DFT results

When HfZrTi2O8 (space group Cm) (-2% uniaxial strain along [010]) is calculated with PBEsol, the strain-induced change in total energy is 3.431 meV per atom and the uniaxial tensile stress (negative in compression) is -4.099 GPa.
When Sc8P3I3 (space group C2/m, No. 12) is calculated with PBE, the lowest zone-center optical phonon frequency (negative if imaginary) is 47.84 cm-1.
When Ta2WN3 (space group P-62m, No. 189) is calculated with revPBE, the lowest zone-center optical phonon frequency (negative if imaginary) is 142.7 cm-1.
When trigonal BaSi2 is calculated with PBE, the density of states within about 0.2 eV of the Fermi energy is 0.330 states/eV per atom and the Fermi velocity averaged over the Fermi surface is 5.466 10⁵ m/s.
When V2TaCrC4 (space group C2/m) is calculated with PET-OMat-S (machine-learned potential), the incompressibility is 251 GPa.
When TaNbCN (space group R3m, No. 160) is calculated with SevenNet-0 (machine-learned potential), the E_form is -0.81 eV atom⁻¹.
We ran GFN1-xTB (tight binding) on GeSi2N4 (space group Cc, No. 9) ((010) in-plane biaxial strain of +0.5%) and found that its cell volume per atom is 10.9 Å^3/atom.
We ran PET-OMAD-S (machine-learned potential) on WSi3O8 (space group Cmmm) and found that its cell volume per atom is 8.8 Å^3/atom.
When trigonal Te (space group P3_121, No. 152) (uniaxially strained by +1.2% along [1-100]) is calculated with PBEsol, the cell volume per atom is 31.9 Å^3/atom. In the lab, unstrained Te (P3221) shows a volume of 33.77 Å³/atom (diffraction).
When a sheet of Mg2ClBr3 is calculated with r2SCAN, the E_vac − E_CBM is 2.07 eV.
We ran PBE+D3(BJ) on CuSe (space group P4/nmm) and found that its a is 3.709 Å, its cell parameter along the c axis is 5.238 Å, its mass density is 6.569 g/cm³, its average nearest-neighbor distance is 2.425 Å, its smallest first-neighbour distance of copper is 2.425 Å and its longest Cu–X distance (X = first-shell neighbor) is 2.622 Å. Experiment gives CuSe (klockmannite, P63/mmc) a density of 6.122 g/cm³ (298 K, X-ray density).
When Mo6SbS8 (space group R-3) (+1.5% biaxial strain in the (0001) plane) is calculated with PBEsol, the density of states within about 0.4 eV of the Fermi energy is 0.418 states/eV per atom, the strain-induced change in total energy is 3.636 meV per atom and the average of the two in-plane principal stresses (tension taken as positive) is 2.090 GPa.
When PbSiGe2 (space group P3m1, No. 156) is calculated with r2SCAN+rVV10 (remark: doubtful: it includes the strain energy of another functional's geometry), the E_form is 0.29 eV atom⁻¹.
We ran PBE on Cu2Co2AsSb (space group P4mm) and found that its cell volume per atom is 14.6 Å^3/atom.
When NbTaC2 (space group P4/mmm) is calculated with rSCAN, the cell volume per atom is 11.2 Å^3/atom.
When Ti3AuC (space group Pm-3m, No. 221) (cell parameters taken from Ti3TlC) is calculated with PBEsol, the lowest zone-center optical phonon frequency (negative if imaginary) is 110.7 cm-1.
When Gd6Rh12PdHg4 (space group Im-3m, No. 229) is calculated with PBE+U, the net spin moment is 1.87 μ_B/atom.
We ran PBEsol on SnGeSeTe (space group Pmm2, No. 25) (+1.5% biaxial (001) strain at constant perpendicular cell length) (remark: without LO-TO splitting) and found that its highest Γ-point phonon frequency is 156 cm-1.
We ran PBEsol on PtNi4 (space group C2/m, No. 12) (antiferromagnetic order between adjacent (010) planes) and found that its cell volume per atom is 11.4 Å^3/atom.
When Cd6SSe2Te3 (space group P3m1, No. 156) is calculated with GLLB-SC, the theoretical E_gap is 0.80 eV.
When a 2D sheet of Bi2InSbTe6 (isotropic in-plane strain of +1.5%) is calculated with PW91 (remark: doubtful), the E_vac − E_CBM is 4.98 eV.
When ordered Hg0.5Cd0.5Te (space group P-4m2, No. 115) (cell parameters taken from HgZnTe2) is calculated with PBE, the average nearest-neighbor distance is 2.768 Å and the mean Cd-site bond distance (CN = 4) is 2.763 Å.
We ran GLLB-SC on ordered Ge0.5Si0.5O2 (space group Fmmm, No. 69) (pressure: 12 GPa) (remark: doubtful) and found that its directionally averaged hole effective mass (harmonic mean) is 2.598 m₀.
When In3GaBN5 (space group R3m, No. 160) is calculated with BLYP, the theoretical minimum direct band gap is 0.279 eV.
We ran PBE on Al2AsSb (space group R3m) and found that its conduction-band effective mass is 0.09 m₀.
When TiPBr (space group P-6m2, No. 187) ((0001) in-plane biaxial strain of -0.75%) is calculated with rVV10 (remark: without LO-TO splitting), the highest Γ-point phonon frequency is 427 cm-1.
We ran PBE+D4 on Al2NP (space group Pmc2_1, No. 26) and found that its incompressibility is 127 GPa.
We ran r2SCAN on Ba2SrTi3O9 (space group P4/mmm, No. 123) and found that its cell volume per atom is 12.5 Å^3/atom.
When CdZnSiTe4 (space group Ama2, No. 40) is calculated with PBEsol, the mass density is 5.416 g/cm³, the average nearest-neighbor distance is 2.582 Å, the a is 8.851 Å, the b is 8.871 Å and the cell parameter along the c axis is 11.19 Å.
When MgN2 (space group I4/mmm, No. 139) is calculated with r2SCAN, the lowest zone-center optical phonon frequency (negative if imaginary) is 183.3 cm-1.
We ran PBE on ZrHf2TiS8 (space group C222, No. 21) (uniaxially strained by +3% along [001]) and found that its a is 6.958 Å, its b is 11.03 Å, its cell parameter along the c axis is 7.296 Å, its mass density is 4.463 g/cm³, its average nearest-neighbor distance is 2.483 Å and its smallest first-neighbour distance of hafnium is 2.519 Å.
When Ni6BSi2 (space group P-62m) (-0.8% uniaxial strain along [0001]) is calculated with PBEsol, the a is 6.097 Å, the cell parameter along the c axis is 2.782 Å, the mass density is 7.772 g/cm³, the average nearest-neighbor distance is 2.211 Å, the smallest first-neighbour distance of nickel is 2.045 Å and the longest Ni–X distance (X = first-shell neighbor) is 2.782 Å. When unstrained Ni6BSi2 (Fe2P type, P-62m) is measured, a = 6.105, c = 2.895 Å.